First-principles data

Q: What does r2SCAN+rVV10 give for PdRb2I3Br (space group #38)?
A: The volume is 42 Å³ per atom.

Q: What does r2SCAN+rVV10 give for Y2Sb2O (space group #12)?
A: The unscreened plasma energy of free electrons is 1.98 eV, the least unscreened plasma energy over polarisations is 0.78 eV, the lowest plasmon is 14.73 eV, the sunlight absorbed by an opaque piece is 62 %, the daylight through a 10 nm film is 38 % and the width of hyperbolic range is 0.26 eV.

Q: What does HSE06 give for FeMn7Ca6Sr2O24 (space group #38)?
A: The sizes of the largest moments within atomic spheres (Fe) is 3.39 μB and the sizes of the largest moments within atomic spheres (Mn) is 2.62 μB.

Q: What does r2SCAN give for Ti3FeCu2S8 (space group #166)?
A: The electrons per atom (filled shells, Cu 3d) is 9.6, the band centre from the Fermi level (filled shells, Cu 3d) is -2.57 eV, the electrons per atom (filled shells, Fe 3d) is 6.2, the band centre from the Fermi level (filled shells, Fe 3d) is -4.14 eV, the electrons per atom (filled shells, Ti 3d) is 2.6 and the band centre from the Fermi level (filled shells, Ti 3d) is -3.48 eV.

Task: estimate the r2SCAN+rVV10 result for La4PNSe2 (space group #10).
Answer: unscreened plasma energy of free electrons 3.08 eV, least unscreened plasma energy over polarisations 2.66 eV, lowest plasmon 1.61 eV, width of clear window above plasmon 0.00 eV, sunlight absorbed by an opaque piece 64 % and daylight through a 10 nm film 78 %

Task: estimate the r2SCAN result for Rh4LaAs3 (space group #123).
Answer: elastic constant (C11) 232 GPa, elastic constant (C12) 117 GPa, elastic constant (C13) 93.7 GPa, elastic constant (C33) 138 GPa, elastic constant (C44) 12.6 GPa and elastic constant (C66) 93.8 GPa

Task: estimate the r2SCAN result for Mg4InSn3 (space group Pmmm).
Answer: width of hyperbolic range 0.30 eV and mean interband ε2 from 800 to 2500 nm 24

Task: estimate the r2SCAN result for RbH2I3O9 (space group #1).
Answer: volume 15 Å³ per atom
In experiments on RbH2I3O9 (P1), the volume is 15.07 Å³/atom (293 K, diffraction).

Task: estimate the r2SCAN+rVV10 result for Hg3AuBr (space group #166).
Answer: nearest neighbours (Au–Hg) 2.67 Å and nearest neighbours (Hg–Br) 3.33 Å

Task: estimate the r2SCAN result for Nb2MgPb3O9 (space group #8).
Answer: mean Bader charge (Pb) 1.40 e, mean Bader charge (Mg) 1.76 e, mean Bader charge (Nb) 2.84 e and mean Bader charge (O) -1.29 e

Task: estimate the r2SCAN result for GaOsSc2 (space group #123).
Answer: absorption of a small sphere in water (400 to 700 nm) 11 μm²/μm³ and absorption of a small sphere in water (700 to 1350 nm) 4.9 μm²/μm³

Task: estimate the r2SCAN result for Ca8InAl2 (space group Immm).
Answer: hydrostatic bulk modulus 27.7 GPa

Q: What does r2SCAN+U give for HfMnBa2O6 (space group #225)?
A: The nearest neighbours (Mn–O) is 1.94 Å, the nearest neighbours (Hf–O) is 2.09 Å and the nearest neighbours (Ba–O) is 2.85 Å.

Task: estimate the r2SCAN result for Zn2SrSi2 (space group #11).
Answer: mean Bader charge (Sr) 1.37 e, mean Bader charge (Zn) 0.02 e and mean Bader charge (Si) -0.70 e

Task: estimate the r2SCAN result for Pd6Mn2Sb (space group #12).
Answer: sizes of spin moments (with spin-orbit coupling, Mn) 4.11 μB

Q: What does r2SCAN+rVV10 give for NpCe3Rb3S8 (space group #166)?
A: The electrons per atom (filled shells, Np 5f) is 3.9, the band centre from the valence band top (filled shells, Np 5f) is -1.76 eV, the electrons per atom (filled shells, S 3p) is 4.7 and the band centre from the valence band top (filled shells, S 3p) is -3.01 eV.